At the r²SCAN level, Sr$_2$AgAuO$_4$ (No. 12) shows an average volume per atom of 16 Å³/atom.

At the SevenNet-0 (machine-learned potential) level, CuFe2IO6 (R3) shows an average volume per atom of 12 Å³/atom.

According to r²SCAN, Nb$_2$BP (No. 194) has an average volume per atom of 14 Å³/atom.

According to SevenNet-0 (machine-learned potential), Ag2Al (I4/mmm) has an average volume per atom of 17 Å³/atom.

According to HSE12s, CdSb$_2$ (No. 98) has an average volume per atom of 32 Å³/atom.

According to HSE06+D3(BJ), InAl2S3 (C2/m) has an average volume per atom of 22 Å³/atom.

According to HSE, Zr$_2$MoRh (No. 225) has an average volume per atom of 18 Å³/atom.

At the HSEsol level, BaY$_4$Ca (No. 123) shows an average volume per atom of 37 Å³/atom.

At the GGA-PBEsol level, Cu2SiS3 (Imm2) shows an average volume per atom of 17 Å³/atom.

At the WC level, HfAuAl (No. 194) shows an average volume per atom of 18 Å³/atom.

According to GGA-PBEsol, In$_2$AlBAs$_4$ (No. 38) (at 1 GPa) has an average volume per atom of 22 Å³/atom.

According to WC, CaMgGa$_3$ (No. 119) has an average volume per atom of 21 Å³/atom.

At the PET-OMAD-S+D3(BJ) (machine-learned potential) level, NOClF$_4$ (No. 108) (at 3 GPa) shows an average volume per atom of 13 Å³/atom.

At the optB88-vdW level, chalcopyrite silver gallium sulfide (No. 122) (-3% biaxial strain in the (001) plane) shows an average volume per atom of 22 Å³/atom. Experimentally, unstrained AgGaS2 (I-42d) has a volume of 21.15 Å³/atom (diffraction).

At the r2SCAN+rVV10 level, MnHfH$_6$ (No. 166) shows an average volume per atom of 6 Å³/atom.

According to PET-OMAD-S (machine-learned potential), In$_5$As$_4$Sb (No. 160) (at 1 GPa) has an average volume per atom of 29 Å³/atom.

According to GGA-PBEsol, Sr$_2$AlVO$_6$ (No. 225) has an average volume per atom of 11 Å³/atom.

At the GGA-PBEsol level, YTlSe$_2$ (No. 166) shows an average volume per atom of 28 Å³/atom.

At the LAK level, TaMoW2 (Fm-3m) shows an average volume per atom of 17 Å³/atom.

According to GGA-PBEsol, Cs$_4$Sr$_4$AsPBi$_2$ (No. 107) has an average volume per atom of 43 Å³/atom.

According to rSCAN, GaAl$_2$P$_2$As (No. 119) (+1.5% uniaxial strain along [110]) has an average volume per atom of 21 Å³/atom.

According to LDA, RuSF (No. 156) has an average volume per atom of 14 Å³/atom.

At the r²SCAN level, V$_3$AlC$_2$ (No. 194) shows an average volume per atom of 11 Å³/atom.

At the LDA level, SrAg2PbCl6 (R-3) (+1.5% uniaxial strain along [1-100]) shows an average volume per atom of 26 Å³/atom.

According to PET-OMat-S (machine-learned potential), GaAlN$_2$ (No. 166) (+0.8% uniaxial strain along [11-20]) has an average volume per atom of 9 Å³/atom.

At the TM level, TaTiSi$_4$ (No. 38) shows an average volume per atom of 14 Å³/atom.

At the PET-MAD-S 1.6+D3(BJ) (machine-learned potential) level, zinc-blende GaN (F-43m) shows an average volume per atom of 11 Å³/atom. Experimentally, GaN (P63mc) has a volume of 11.52 Å³/atom (diffraction).

At the PBE0 level, MgCdGe$_2$As$_4$ (No. 82) (+2% uniaxial strain along [100]) shows an average volume per atom of 25 Å³/atom.

At the GGA-PBEsol level, Mg$_2$CdZnO$_4$ (No. 115) shows an average volume per atom of 13 Å³/atom.

At the CHGNet 0.3.0 (machine-learned potential) level, YVO4 (I41/amd) (-3% biaxial strain in the (001) plane) shows an average volume per atom of 13 Å³/atom. Experiment gives unstrained YVO4 (I41/amd) a volume of 13.28 Å³/atom (diffraction).

At the GGA-PBEsol level, Zr$_2$WSi$_2$ (No. 127) shows an average volume per atom of 17 Å³/atom.

At the GGA-PBEsol level, CuSe2 (Pnnm) shows an average volume per atom of 19 Å³/atom. As measured, it has a volume of 20.40 Å³/atom (diffraction).